With r2SCAN, we obtain for HgTaS$_{2}$ in No. 187 a volume of 22.6 Å³ per atom. With r2SCAN, we obtain for BaRhSb in P213 a volume of 29.2 Å³ per atom. With r²SCAN+rVV10, we obtain for Rb$_{2}$MnBr$_{5}$ in No. 123 a volume of 34.4 Å³ per atom. With r2SCAN, we obtain for RuVSe in No. 216 a volume of 16.4 Å³ per atom. Calculations on Fe5Be2P in Ima2 with r2SCAN yield a volume of 10.3 Å³ per atom. With HSEsol, we obtain for ordered Y$_{2}$SiBr$_{0.5}$Cl$_{1.5}$ in No. 156 a volume of 27.4 Å³ per atom. Calculations on KNb$_{2}$Se$_{4}$ in No. 58 with r²SCAN+rVV10 yield a volume of 25.3 Å³ per atom. Calculations on Rb$_{3}$IO$_{5}$ in No. 63 with r2SCAN yield a volume of 19.4 Å³ per atom. Calculations on ScOsBe$_{2}$B$_{2}$ in No. 65 with r2SCAN yield a volume of 10.4 Å³ per atom. Calculations on K$_{2}$Mn$_{3}$S$_{4}$ in No. 12 with r2SCAN yield a volume of 23.3 Å³ per atom. Calculations on Ti$_{9}$Ge in No. 63 with r2SCAN yield a volume of 17.0 Å³ per atom. With optB86b-vdW, we obtain for La$_{2}$Y$_{2}$GeH$_{2}$TeS$_{2}$ in No. 160 a volume of 21.3 Å³ per atom. Calculations on SrEuNi$_{4}$P$_{4}$ in No. 123 with r2SCAN yield a volume of 15.8 Å³ per atom. Calculations on TaNbIr2 in P4/mmm with r2SCAN yield a volume of 15.8 Å³ per atom. In experiments on BPO4 (I-4), the volume is 10.38 Å³/atom (diffraction). Calculations on cristobalite-type boron orthophosphate in No. 82 with PBE yield a volume of 11.0 Å³ per atom. With PBE, we obtain for SrZn2P2 in P-3m1 a volume of 20.8 Å³ per atom. With r²SCAN+U, we obtain for Co$_{2}$TeO$_{6}$ in No. 18 (spin-paired calculation) a volume of 9.6 Å³ per atom. Calculations on La2Mn2Si2N in C2/m with r2SCAN yield a volume of 18.8 Å³ per atom. Calculations on Ta$_{2}$Co$_{3}$Ni in No. 166 with r2SCAN yield a volume of 12.8 Å³ per atom. Calculations on Y$_{2}$HfOs$_{6}$ in No. 166 with PBE yield a volume of 17.7 Å³ per atom. Calculations on RaThBr6 in R-3 with r2SCAN yield a volume of 35.5 Å³ per atom. Calculations on vacancy-ordered double perovskite rubidium hexabromoplatinate(IV) with PBE yield a volume of 34.5 Å³ per atom. With HSE06, we obtain for TlNbWO$_{6}$ in No. 46 a volume of 15.6 Å³ per atom. With PBE, we obtain for NdRu2SiC in Cmcm, #63 a volume of 15.8 Å³ per atom. With r2SCAN, we obtain for Hf$_{2}$Ti$_{3}$Ni$_{2}$Os$_{3}$ in No. 71 a volume of 15.2 Å³ per atom. When ZnMn2O4 (I41/amd) is measured, the volume is 10.80 Å³/atom (diffraction). Calculations on spinel zinc manganese oxide with PBE yield a volume of 11.1 Å³ per atom. Calculations on LiNi$_{2}$O$_{4}$ in No. 227 with r2SCAN yield a volume of 9.2 Å³ per atom. As measured, OsO2 (P42/mnm) has a volume of 10.75 Å³/atom (diffraction). Calculations on OsO2 in P42/mnm with PBE yield a volume of 10.9 Å³ per atom. Measurements on NdMg (Pm-3m) find a volume of 29.23 Å³/atom (diffraction). With PBE, we obtain for NdMg in Pm-3m a volume of 29.4 Å³ per atom. Calculations on BaZnAsH in No. 129 with r2SCAN yield a volume of 21.3 Å³ per atom. Calculations on MgMn$_{4}$BeAs$_{4}$ in No. 115 with r2SCAN yield a volume of 19.8 Å³ per atom. Calculations on yttrium monosilicide in No. 225 with PBE yield a volume of 24.6 Å³ per atom.